{"compound": "tricesium arsenide (Cs₃As)", "space_group": "No. 185", "method": "optB88-vdW", "volume per atom [Å3/atom]": 46, "measured": "volume 46.77 Å³/atom (293 K, diffraction)"}
{"compound": "Na", "space_group": "Im-3m", "method": "vdW-DF3-opt2", "volume per atom [Å3/atom]": 36, "measured": "volume 37.71 Å³/atom (5 K, diffraction)"}
{"compound": "NaCl-type yttrium monoantimonide", "method": "vdW-DF2", "volume per atom [Å3/atom]": 32, "measured": "volume 29.28 Å³/atom (diffraction)"}
{"compound": "CdI2-type nickel ditelluride", "method": "LAK", "volume per atom [Å3/atom]": 26, "measured": "volume 22.94 Å³/atom (diffraction)"}
{"compound": "monoclinic germanium monophosphide", "method": "DFT-LDA", "volume per atom [Å3/atom]": 19, "measured": "volume 20.75 Å³/atom (90 K, diffraction)"}
{"compound": "aluminum trichloride (AlCl₃)", "space_group": "No. 12", "method": "revPBE", "remark": "it relaxed far from the starting structure", "volume per atom [Å3/atom]": 32, "measured": "volume 22.09 Å³/atom (diffraction)"}
{"compound": "CsDyCdSe₃", "space_group": "No. 63", "method": "DFT-LDA", "volume per atom [Å3/atom]": 29, "measured": "volume 31.00 Å³/atom (153 K, diffraction)"}
{"compound": "sodium trihydrogen selenite (NaH₃Se₂O₆)", "space_group": "No. 14", "method": "BLYP", "volume per atom [Å3/atom]": 14}
{"compound": "Pd3P2S8", "space_group": "P-3m1", "method": "BLYP", "remark": "it relaxed far from the starting structure", "volume per atom [Å3/atom]": 56, "measured": "volume 22.54 Å³/atom (diffraction)"}
{"compound": "wolframite-type indium orthoniobate", "method": "rev-vdW-DF2", "volume per atom [Å3/atom]": 12, "measured": "volume 11.96 Å³/atom (diffraction)"}
{"compound": "Lu5Si3", "space_group": "P63/mcm", "method": "r²SCAN", "volume per atom [Å3/atom]": 22, "measured": "volume 22.35 Å³/atom (diffraction)"}
{"compound": "hexagonal tungsten monocarbide", "space_group": "No. 187", "method": "PBE+D3", "volume per atom [Å3/atom]": 10, "measured": "volume 10.38 Å³/atom (diffraction)"}
{"compound": "Bi₇O₅F₁₁", "space_group": "No. 5", "method": "HSE", "remark": "it relaxed far from the starting structure", "volume per atom [Å3/atom]": 15, "measured": "volume 14.85 Å³/atom (293 K, diffraction)"}
{"compound": "kesterite-type CZGeS", "method": "r2SCANh", "volume per atom [Å3/atom]": 19}
{"compound": "α-quartz-type GaAsO4", "space_group": "P3121", "method": "r²SCAN", "volume per atom [Å3/atom]": 14, "measured": "volume 13.63 Å³/atom (293 K, diffraction)"}
{"compound": "C15 ZrMo₂", "method": "rVV10", "volume per atom [Å3/atom]": 19, "measured": "volume 17.92 Å³/atom (diffraction)"}
{"compound": "orthorhombic strontium dihydride", "method": "revTPSS", "volume per atom [Å3/atom]": 15, "measured": "volume 14.93 Å³/atom (293 K, diffraction)"}
{"compound": "Rb₃Ti₃O(PO₄)₃(P₂O₇)", "space_group": "No. 29", "method": "rVV10", "volume per atom [Å3/atom]": 14}
{"compound": "stephanite (Ag₅SbS₄)", "method": "BLYP", "remark": "it relaxed far from the starting structure", "volume per atom [Å3/atom]": 26, "measured": "volume 20.87 Å³/atom (diffraction)"}
{"compound": "rock-salt AgCl", "space_group": "Fm-3m", "method": "HSE", "volume per atom [Å3/atom]": 22, "measured": "volume 21.33 Å³/atom (diffraction)"}
{"compound": "dineodymium tritelluride (Nd₂Te₃)", "space_group": "No. 62", "method": "HSE06+D3", "volume per atom [Å3/atom]": 31, "measured": "volume 31.72 Å³/atom (153 K, diffraction)"}
{"compound": "plumbous oxide (PbO)", "space_group": "No. 129", "method": "GGA-PBEsol", "volume per atom [Å3/atom]": 20, "measured": "volume 19.88 Å³/atom (300 K, diffraction)"}
{"compound": "hauerite (manganese disulphide)", "space_group": "No. 205", "method": "revPBE+D3", "remark": "D3 may have made this false", "volume per atom [Å3/atom]": 15, "measured": "volume 18.76 Å³/atom (diffraction)"}
{"compound": "AgGaTe2", "space_group": "I-42d", "method": "RPBE", "volume per atom [Å3/atom]": 33, "measured": "volume 29.51 Å³/atom (diffraction)"}